Computed values

MnCoAlSi (F-43m, No. 216) by MACE-MPA-0 (machine-learned potential) => cell volume per atom 11.2 A^3/atom
CuPt-ordered InGaSb2, (11-20) facet, 9.1 Å thick layer by GGA-PBE => average nearest-neighbor distance 2.730 Å, film thickness (nucleus to nucleus) 7.737 Å, minimum atomic pair distance r_min 2.675 Å
GaAlN2 (Pmc21, No. 26), (010) facet, 5.4 Å thick layer by GGA-PBE => ionization energy 5.77 eV
Mg3CdZn4O8 (P3m1, No. 156) by GGA-PBEsol => calculated band gap 1.27 eV
aragonite-type PbCO3, (001) facet, 17.1 Å thick layer by GGA-PBE => surface energy γ 0.25 J/m2
WMoSe4, neutral molybdenum vacancy (V_{Mo}) in a sheet, 36-atom supercell, elemental reference states by r²SCAN (remark: doubtful: it includes the strain energy of another functional's geometry) => defect formation energy 6.07 eV
Pt3Ge2 (Cmcm) by r²SCAN (remark: doubtful: it includes the strain energy of another functional's geometry) => formation energy -0.44 eV/atom
Ga2AlN3 (Immm, No. 71), carbon on the nitrogen site (C_{N}) (site 2 of 2), C doping level: 6.67% by r²SCAN => calculated widest DOS gap near the Fermi level EF 1.431 eV, calculated occupied-unoccupied gap 0.000 eV [experimental value: Ga2AlN3 (alloy, P63mc): band gap 4.09 eV (film, photoluminescence peak)]
ZrNb3C4 (R-3m), neutral B interstitial, 32-atom cell by revTPSS => density of states within about 0.4 eV of the Fermi energy 0.319 states/eV per atom
Ge5Si (Cm), under +1.5% of biaxial strain in the (11-20) plane ({110} on the underlying cubic axes) by GGA-PBE => unit-cell edge length a 7.104 Å, cell length b 4.017 Å, c lattice constant 10.03 Å
β-Si3N4 (P63/m, No. 176), tin on the silicon site (Sn_{Si}), on 1 of 12 sublattice sites by GFN1-xTB (tight binding) => calculated widest DOS gap near the Fermi level EF 2.600 eV, calculated occupied-unoccupied gap 2.600 eV [experimental value: undoped Si3N4 (amorphous): band gap 5.0 eV (stoichiometric)]
B2 NiAl (Pm-3m), (110) surface, 12.1 Å film by r²SCAN => surface energy γ 1.75 J/m2
GaBAl2As2Sb2 (Cm, No. 8), (010) facet, 4.0 Å thick layer by GGA-PBEsol => ionization energy 5.31 eV
MoW2O9 (P-3m1, No. 164) by PET-OMAD-S (machine-learned potential) => bulk modulus B0 227 GPa
CuAu-type NaBi, (101) facet, 14.1 Å thick layer by GGA-PBE => surface energy γ 0.26 J/m2
ScAl3N4 (Cm), (010) surface, 8.1 Å film by LDA => electron affinity χ 2.70 eV